Simulation summary

| Compound | Space group | Case | Functional | Calculated Eg [eV] | experiment |
|---|---|---|---|---|---|
| Li3AuS2 | Ibam, #72 | - | HSE | 2.80 | - |
| V2PtC | P63/mmc, #194 | - | r²SCAN | 0.00 | - |
| InGa2Te3 | C2/m | - | r2SCAN+rVV10 | 0.34 | - |
| Ni2CuB | C2/m | - | r²SCAN | 0.00 | - |
| In2AlAsSe3 | Cm, #8 | - | HSE | 1.37 | - |
| CaBi2Se4 | R-3m | - | an optimally tuned hybrid with spin-orbit coupling | 0.68 | - |
| Na8SnO6 | P63cm | - | r²SCAN | 1.59 | - |
| CuAlGeSe4 | I-4 | - | HSE | 2.06 | CuAlGeSe4 (tetragonal): band gap = 2.34 eV |
| Sr5Ag2O8 | Immm | - | HSE | 2.95 | - |
| AgBe2GaTe4 | I-42m, #121 | - | HSE06+D3 | 1.66 | - |
| VCo4Be3 | R-3m, #166 | - | r²SCAN | 0.00 | - |
| Y4NiMnCr2O12 | P-1, #2 | - | r²SCAN | 1.12 | - |
| In3AlP4 | P-43m, #215 | start: r²SCAN | GW (G0W0@r2SCAN) | 2.12 | In3AlP4 (alloy, P63mc): band gap = 2.05 eV (nanostructure, 300 K, cathodoluminescence) |
| YInS3 | P21/m, #11 | - | DD-r2SCANH with spin-orbit coupling | 3.58 | - |
| Ba2HfO4 | I4/mmm, #139 | - | PBE0 | 5.59 | - |
| trirutile zinc antimonate | - | - | HSE | 2.77 | band gap = 3.31 eV (single crystal, 295 K, UV-vis absorption edge) |